Calculated properties

## GdSiO (C2/m), +2% uniaxial strain along [11-20], other dimensions held
HSE06 results
net magnetic moment: 0.00 μB per atom

## rhombohedral K$_4$ZnSb$_2$ (No. 166)
vdW-DF2 results
bulk modulus: 12 GPa

## hexagonal LiSrSb (No. 194)
r2SCAN results
calculated band gap: 1.21 eV

## NiSn2 (Pnnm)
AM05 results
volume: 20.4 Å³ per atom

## tetragonal CoPd$_3$ (No. 123), (001) biaxial strain, ε = +1%
r2SCAN results
remark: without LO-TO splitting
highest zone-center phonon frequency: 237 cm⁻¹

## tetragonal RbKLi$_2$Te$_2$ (No. 99)
r2SCAN+D3(BJ) results
remark: doubtful: it includes the strain energy of another functional's geometry
formation energy: -1.27 eV per atom

## tetragonal Sc$_4$RhIn (No. 123), in the unit cell of Hf$_4$RhIn
MACE-MPA-0 (machine-learned potential) results
remark: without LO-TO splitting
highest zone-center phonon frequency: 186 cm⁻¹

## monoclinic ScSbO$_4$ (No. 14)
r2SCAN results
hole mass (harmonic mean over directions): 1.849 m_e
shear modulus (Hill average): 103.6 GPa
Young's modulus (Hill average): 264.5 GPa
Poisson's ratio (Hill average): 0.277
longitudinal speed of sound in a polycrystal: 7.897 km/s

## hexagonal Ti$_6$ZnTe$_2$ (No. 189)
r2SCAN results
density: 6.255 g/cm³
mean distance to the nearest neighbour: 2.670 Å
lattice constant a: 7.075 Å
lattice constant c: 3.722 Å
mean distance from the Zn site to its 6 nearest neighbours: 2.509 Å

## tetragonal SrMg$_2$Sb$_2$ (No. 139)
PET-OMAD-S (machine-learned potential) results
highest zone-centre vibration of the computed cell: 303.5 cm⁻¹

## orthorhombic MnB$_4$ (No. 58)
r2SCAN+SOC results
net magnetic moment: 0.13 μB per atom

## rhombohedral In$_3$Al$_2$P$_2$As$_3$ (No. 160), (0001) biaxial strain, ε = -0.5%
r2SCAN results
remark: without LO-TO splitting
highest zone-center phonon frequency: 436 cm⁻¹

## Ti6TaSiC4 (P-6m2)
HSE06 results
remark: without LO-TO splitting
highest zone-center phonon frequency: 696 cm⁻¹

## SnGe2 (P-3m1), +1% biaxial strain in the (0001) plane
GFN1-xTB (tight binding) results
energy relative to the unstrained cell: 1.766 meV/atom
mean in-plane stress, positive in tension: 1.033 GPa

## ReFe2In (Fm-3m)
PBEsol results
calculated band gap: 0.00 eV

## trigonal PdIn$_2$SnBi (No. 156)
r2SCAN results
density: 8.436 g/cm³
mean distance to the nearest neighbour: 2.804 Å
lattice constant a: 4.402 Å
lattice constant c: 7.786 Å
mean distance from the Pd site to its 7 nearest neighbours: 2.792 Å

## monoclinic ZrS$_3$ (No. 11), [010] axis strained by +3%, remaining dimensions unchanged
HISS+SOC results
calculated band gap: 2.58 eV
expt.: unstrained ZrS3 (monoclinic, P21/m): optical gap = 2.17 eV (single crystal, optical transmission)

## cubic HfRe (No. 221)
vdW-DF3-opt2 results
formation energy: -0.31 eV per atom

## trigonal BaPtBiO$_6$ (No. 149)
v2-sregTM results
calculated band gap: 0.00 eV

## orthorhombic Ge$_3$N$_2$O$_3$ (No. 63)
PBEsol results
elastic Debye temperature: 606.3 K

## orthorhombic BiNbO$_4$ (No. 36)
TASK results
calculated band gap: 3.19 eV
expt.: BiNbO4 (phase not stated): band gap = 3.5 eV

## tetragonal Hf$_4$NiAl (No. 97)
MACE-MPA-0 (machine-learned potential) results
volume: 19.1 Å³ per atom

## monoclinic Nb$_3$Si$_5$As (No. 5)
PET-OMat-S (machine-learned potential) results
formation energy: -0.48 eV per atom

## orthorhombic MnFeB$_2$ (No. 38), +4.5% equibiaxial strain in (001), other strain components zero
PBEsol results
net magnetic moment: 0.81 μB per atom
expt.: unstrained MnFeB2 (alloy, Pnma): saturation moment per atom = 0.6816 μB (magnetometry)

## monoclinic GaAl$_3$P$_3$As (No. 6)
HSE06 results
volume: 21.1 Å³ per atom

## tetragonal InGa$_2$AsP$_2$ (No. 119)
r2SCAN results
hole mass (harmonic mean over directions): 0.174 m_e

## tetragonal VIr$_2$Zn (No. 123), (001) biaxial strain, ε = -1%
PET-OMat-S (machine-learned potential) results
volume: 14.0 Å³ per atom

## cubic Ba$_2$AlTaO$_6$ (No. 225), under 10 GPa
PET-OMat-S (machine-learned potential) results
volume: 12.4 Å³ per atom

## monoclinic ScIn$_2$GaN$_4$ (No. 12), (010) biaxial strain, ε = +3%
optB86b-vdW results
calculated band gap: 0.55 eV

## monoclinic MgSbS$_2$Br (No. 12)
LDA results
hole mass (harmonic mean over directions): 1.640 m_e

## hexagonal TiSSe (No. 186)
r2SCAN+D3(BJ) results
density of states within about 0.2 eV of the Fermi level: 0.222 states/eV per atom

## trigonal HfTi$_2$Cu$_3$ (No. 164)
r2SCAN+D3(BJ) results
formation energy: -0.10 eV per atom